{"formula": "MoSeTe", "sg": "R3m", "xc": "LDA (VWN)", "electron effective mass m* [m0]": 0.53}
{"formula": "ordered Zn0.25Cd0.75Se", "sg": "P-43m", "xc": "r2SCAN meta-GGA", "bulk elastic modulus [GPa]": 55}
{"formula": "ordered InSe0.75S0.25", "sg": "P3m1", "xc": "HSE06@PBE", "calculated energy gap [eV]": 1.16}
{"formula": "ordered Al0.5Ga1.5O3", "sg": "R3", "xc": "GGA-PBE", "electron effective mass m* [m0]": 0.26}
{"formula": "ordered Sn0.25Si0.25Ge0.5", "sg": "P3m1", "case": "biaxially strained by -1.6% in the (0001) plane", "xc": "GFN1-xTB (tight binding)", "average volume per atom [Å3/atom]": 25.0}
{"formula": "ordered Si0.5Ge0.5", "sg": "P63/mmc", "case": "same cell size and shape as SiSn", "xc": "optB86b-vdW", "remark": "doubtful", "mean magnitude of the group velocity on the Fermi surface [10⁵ m/s]": 9.727}
{"formula": "Ba2SnTiO6", "sg": "Amm2", "xc": "SevenNet-0 (machine-learned potential)", "average volume per atom [Å3/atom]": 14.2}
{"formula": "TaMoSe4", "sg": "P-6m2", "case": "biaxially strained by -0.75% in the (0001) plane", "xc": "PBE+D3(BJ)", "lattice strain Δd/d0 of the (0001) planes [%]": 0.238}
{"formula": "Cu3Ag3Sn2", "sg": "P4mm", "xc": "GGA-PBE", "length of lattice vector a [Å]": 3.338, "c lattice constant [Å]": 12.48, "density ρ [g/cm³]": 8.974, "avg. NN distance rNN [Å]": 2.778, "minimum distance from Cu to its nearest neighbors [Å]": 2.724, "longest Cu bond length in the first coordination shell [Å]": 3.338}
{"formula": "RuCo2", "sg": "C2/m", "xc": "GGA-PBE", "average distance from the Ru site to its 12 nearest neighbors [Å]": 2.572}
{"formula": "ordered Al0.5In0.5N", "sg": "Pmma", "xc": "rev-vdW-DF2", "density ρ [g/cm³]": 4.158, "avg. NN distance rNN [Å]": 1.868, "length of lattice vector a [Å]": 6.995, "unit-cell edge length b [Å]": 3.280, "c lattice constant [Å]": 5.910, "average distance from the In site to its 3 nearest neighbors [Å]": 2.051}
{"formula": "Pt2SnTe6", "sg": "P-3m1", "case": "uniaxial [1-100] strain of -3%", "xc": "PBE+D3(BJ)", "strain averaged over the two transverse directions [%]": 1.137}
{"formula": "CuGaI4", "sg": "I-4", "case": "biaxially strained by +0.75% in the (001) plane", "xc": "DFT-LDA", "orientationally averaged effective hole mass (harmonic average) [m0]": 0.713}
{"formula": "CuZnO2", "sg": "Cm", "case": "at a pressure of 12 GPa", "xc": "r2SCAN meta-GGA", "N(E) within ~0.2 eV of EF [states/eV per atom]": 0.672}
{"formula": "TiCr2", "sg": "P63/mmc", "case": "on the lattice of HfCr2", "xc": "BLYP", "calculated energy gap [eV]": 0.00}
{"formula": "La2CoNiS6", "sg": "R-3", "xc": "GGA-PBE", "N(E) within ~0.2 eV of EF [states/eV per atom]": 0.551, "spin polarization near EF [%]": -12.02, "maximum atom-resolved spin moment [μ_B]": 0.486}
{"formula": "ordered GaP0.5Sb0.5", "sg": "P4/mmm", "xc": "GGA-PBEsol", "density ρ [g/cm³]": 6.047, "avg. NN distance rNN [Å]": 2.705, "length of lattice vector a [Å]": 3.851, "c lattice constant [Å]": 5.409, "average distance from the Ga site to its 6 nearest neighbors [Å]": 2.717}
{"formula": "Al2BN3", "sg": "P63mc", "xc": "HSE06@PBE", "calculated smallest valence-to-conduction band gap at the same k-point [eV]": 6.011}
{"formula": "LiCaGaAs2", "sg": "P3m1", "case": "-2.4% biaxial strain in the (0001) plane", "xc": "SevenNet-l3i5+D3(BJ) (machine-learned potential)", "lowest zone-center optical phonon frequency (negative if imaginary) [cm-1]": 77.89}
{"formula": "CsCl-type HgMn", "sg": "Pm-3m", "case": "+1% uniaxial strain along [001]", "xc": "r2SCAN meta-GGA", "net spin moment [μB/atom]": 0.00}
{"formula": "MgCdZn2S4", "sg": "P3m1", "case": "+0.75% uniaxial strain along [11-20]", "xc": "PBE+D3(BJ)", "electron effective mass m* [m0]": 0.18}
{"formula": "ZrGeSi2O8", "sg": "C2", "xc": "MACE-MPA-0+D3(BJ) (machine-learned potential)", "lowest zone-center optical phonon frequency (negative if imaginary) [cm-1]": 74.85}
{"formula": "Co4N (tetracobalt nitride)", "sg": "Pm-3m", "case": "uniaxial strain ∥ [111]: +2.4%, transverse dimensions constant", "xc": "GGA-PBEsol", "N(E) within ~0.2 eV of EF [states/eV per atom]": 1.361, "spin polarization near EF [%]": -79.75, "maximum atom-resolved spin moment [μ_B]": 1.912, "axial stress under uniaxial loading (tensile positive) [GPa]": 8.170, "expt.": "Co4N (Pm-3m): ordered moment = 1.75 μB (film, for Co, 17 K, polarised neutron reflectivity at 0.5 T)"}
{"formula": "ordered Ba0.5Sr0.5ZrO3", "sg": "Pmm2", "xc": "DFT-LDA", "remark": "doubtful: it includes the strain energy of another functional's geometry", "enthalpy of formation [eV/atom]": -3.65}
{"formula": "Ba2CuS3", "sg": "P-6", "xc": "PET-OMat-S (machine-learned potential)", "remark": "without LO-TO splitting", "ω_max(Γ) [cm-1]": 336}
{"formula": "Y6ScGaN8", "sg": "P2/m", "case": "+2.4% biaxial strain in the (001) plane", "xc": "PET-OMAD-S (machine-learned potential)", "average volume per atom [Å3/atom]": 13.8}
{"formula": "MnNiAgIn", "sg": "P4mm", "xc": "GGA-PBE", "remark": "not the ground state", "average volume per atom [Å3/atom]": 16.1}
{"formula": "Hg2SSe", "sg": "P3m1", "case": "+2.4% biaxial strain in the (0001) plane", "xc": "PBE+D3(BJ)", "elastic strain energy [meV/atom]": 7.550, "average of the two in-plane principal stresses (tension taken as positive) [GPa]": 1.825}
{"formula": "MgAl2SiO6", "sg": "P-3m1", "case": "-1.5% biaxial strain in the (0001) plane", "xc": "r²SCAN0", "calculated energy gap [eV]": 4.86}
{"formula": "La3Mg", "sg": "Pm-3m", "xc": "GGA-PBEsol", "remark": "doubtful", "N(E) within ~0.2 eV of EF [states/eV per atom]": 1.257}
{"formula": "ErTiCo11", "sg": "Imm2", "xc": "GGA-PBE", "enthalpy of formation [eV/atom]": -0.14}
{"formula": "PbSiGe2", "sg": "Cm", "xc": "GGA-PBEsol", "enthalpy of formation [eV/atom]": 0.23}